DFT results

Calculations on Pb2Au4O8(O2) (P2/c) with r2SCAN+rVV10 yield a mean atomic volume of 15.4 A^3/atom.
Calculations on TiCo2H6 (Immm) with r2SCAN yield a mean atomic volume of 6.1 A^3/atom.
With r2SCAN, we obtain for Ba4Nb4O11 (P4/mmm) a mean atomic volume of 14.5 A^3/atom.
Calculations on Y2Al (P63/mmc) with r2SCAN yield a mean atomic volume of 26.7 A^3/atom.
With r2SCAN, we obtain for LuOsPd (P1) a mean atomic volume of 17.7 A^3/atom.
Calculations on double perovskite Nd2MgIrO6 with r2SCAN yield a mean atomic volume of 12.1 A^3/atom.
With r2SCAN, we obtain for K3Ta2TcO8F (Cmcm) a mean atomic volume of 13.0 A^3/atom.
Calculations on Zn2InCrS5 (Pm) with r2SCAN+rVV10 yield a mean atomic volume of 20.7 A^3/atom.
Calculations on FeIn2SiSe6 (P1) with r2SCAN+rVV10 yield a mean atomic volume of 26.1 A^3/atom.
As measured, BNH3F3 (Pbca) has a volume of 9.70 Å³/atom (diffraction). With r2SCAN+rVV10, we obtain for BNH3F3 (R3m) a mean atomic volume of 8.5 A^3/atom.
Calculations on BiCoGaO6 (P1) with r2SCAN+U+rVV10 yield a mean atomic volume of 13.1 A^3/atom.
With HSE06, we obtain for Lu6CdSnO12 (C2/c) a mean atomic volume of 13.8 A^3/atom.
With r2SCAN+U, we obtain for V3MoO6 (R3) a mean atomic volume of 10.6 A^3/atom.
With r2SCAN+U+rVV10, we obtain for V2WO7 (P-1) a mean atomic volume of 10.5 A^3/atom.
With r2SCAN, we obtain for AlRuO3 (P-1) (no spin) a mean atomic volume of 9.6 A^3/atom.
Calculations on W3RhP2 (I-4m2) with r2SCAN+rVV10 yield a mean atomic volume of 14.6 A^3/atom.
Calculations on Al3CO2 (P321) with r2SCAN+rVV10 yield a mean atomic volume of 10.1 A^3/atom.
With r2SCAN, we obtain for CsAuSn2 (Fd-3m) a mean atomic volume of 34.6 A^3/atom.
With r2SCAN, we obtain for Ba3B2 (Cmcm) a mean atomic volume of 40.0 A^3/atom.
With r2SCAN+rVV10, we obtain for CoAu2Mo2Te5 (P21/m) a mean atomic volume of 23.1 A^3/atom.
With r2SCAN+rVV10, we obtain for CaSbAs2 (P-1) a mean atomic volume of 25.2 A^3/atom.
With r2SCAN, we obtain for CaNF (P-3m1) a mean atomic volume of 15.3 A^3/atom.
Measurements on Al2Se3 (Cc) find a volume of 24.63 Å³/atom (diffraction). Calculations on aluminum selenide (Cmc21) (NM calculation) with r2SCAN+rVV10 yield a mean atomic volume of 22.9 A^3/atom.
With r2SCAN, we obtain for Ba2Sr3(BO3)3Cl (C2221) a mean atomic volume of 15.7 A^3/atom.
Calculations on YCrNbO7 (P-1) (NM calculation) with r2SCAN+rVV10 yield a mean atomic volume of 12.9 A^3/atom.
With r2SCAN, we obtain for ScMgNi5 (P4/nmm) a mean atomic volume of 13.0 A^3/atom.
Calculations on Ca2Ga(CN2)2N (P21/m) with r2SCAN yield a mean atomic volume of 13.9 A^3/atom.
With r2SCAN, we obtain for HfFeZn2 (R-3m) a mean atomic volume of 15.3 A^3/atom.
With r2SCAN+rVV10, we obtain for CaBiO(PO4) (P21/c) a mean atomic volume of 13.7 A^3/atom.
Calculations on NbWS5 (P21/m) with r2SCAN+rVV10 yield a mean atomic volume of 19.2 A^3/atom.
With r2SCAN, we obtain for BaYZrPdAu (I4/mmm) a mean atomic volume of 29.7 A^3/atom.
Calculations on In7Pa3O18 (P-1) with r2SCAN yield a mean atomic volume of 13.1 A^3/atom.